## yttrium oxychloride (YOCl) (P4/nmm)
HSE06+D3 results
energy of formation: -3.41 eV per atom
lab value: formation enthalpy -1020 kJ/mol (powder, 298 K, oxide melt drop solution calorimetry)

## TiTa2Ni2C3 (I4/mmm)
r2SCAN results
energy above competing phases: 59 meV/atom

## YBi2O4Cl (P4/mmm)
HSE06 results
computed least direct gap: 2.79 eV

## Sr4SeS3 (C2/m)
r²SCAN+rVV10 results
energy of formation: -2.46 eV per atom

## Eu3BiN (Pm-3m)
PBE results
net moment: 4.19 μB per atom

## MnPoBr6 (R3)
r²SCAN+U+rVV10 results
volume: 31.7 Å³ per atom

## sodium selenide (Na2Se) (Pnma)
r2SCAN results
energy of formation: -1.24 eV per atom
lab value: Na2Se (Fm-3m): formation enthalpy -341.4 kJ/mol (298 K)

## MnPoO3 (Pnma)
r²SCAN+U results
largest atomic moment: 4.23 μB
magnetisation: 0.00 T
lead of parallel spins over the best other order: -27 meV per magnetic atom

## La2ThO4Cl2 (I4/mmm)
HSE06 results
computed least direct gap: 5.94 eV

## KMo2Br7 (Fmm2)
r²SCAN+rVV10 results
volume: 28.2 Å³ per atom

## MnFe (P4/mmm)
r2SCAN results
net moment: 1.25 μB per atom

## Rb2ScCrF6 (I4/mmm)
r²SCAN+U results
net moment: 0.00 μB per atom

## LuRu3Si2 (P6/mmm)
r2SCAN results
energy of formation: -0.66 eV per atom

## TbHCl2 (P6_3/mmc)
rev-vdW-DF2 results
remark: 4f moments left out
net moment: 0.00 μB per atom

## V5C3H2 (R-3m)
r2SCAN results
shear modulus: 144 GPa
Young's modulus: 363 GPa

## CuNbO3 (C2/m)
the Bethe-Salpeter equation (on r²SCAN's bands) results
binding energy of the lowest singlet exciton by the Bethe-Salpeter equation: 0.459 eV
height of the first bright exciton above the lowest singlet: 20 meV
separation of the lowest singlet from the first that isn't dark: 20 meV
total oscillator strength of the first bright exciton: 0.14 per nm³
best-polarised oscillator strength of the first bright exciton: 0.4 per nm³
height of the lowest singlet exciton above the lowest triplet: 58.8 meV

## CoNiP (P4/nmm)
r2SCAN results
net moment: 0.00 μB per atom

## Ag2RuTaO6 (C2/c)
r2SCAN results
largest atomic moment: 1.49 μB
magnetisation: 0.00 T
lead of parallel spins over the best other order: -55 meV per magnetic atom

## Rb2ScInCl6 (Fm-3m)
HSE06 results
computed least direct gap: 3.29 eV

## VMoCl6 (P-62m)
r²SCAN+U+rVV10 results
largest atomic moment: 2.08 μB
magnetisation: 0.00 T
lead of parallel spins over the best other order: -90 meV per magnetic atom

## NiAs2O6 (P-31m)
r²SCAN+U results
density: 5.76 g/cm³
energy above competing phases: -59 meV/atom

## magnesium fluorosilicate (MgSiF6) (R-3)
r2SCAN results
volume: 11.2 Å³ per atom

## NaCd2 (Fd-3m)
LDA results
density: 6.09 g/cm³
states at Fermi level: 0.26 per eV per atom

## ScSBr (P3m1)
r²SCAN+rVV10 results
volume: 24.9 Å³ per atom